Simulation summary

Ba2O6TiZr (space group Fm-3m, No. 225), uniaxial [111] strain of +1.5%, laterally clamped by TM -> calculated smallest direct gap 2.387 eV
CaCdO2 (space group R-3m, No. 166) by HSEsol -> calculated smallest direct gap 3.796 eV; vs expt.: Cd0.5Ca0.5O (alloy, Fm-3m): optical gap = 2.83 eV
AlB4N5 (space group I-4m2, No. 119) by HSE06 -> calculated smallest direct gap 5.092 eV
ZrMo2O8 (space group C2/c), -1.5% uniaxial strain along [001] by HSE06 -> calculated smallest direct gap 4.487 eV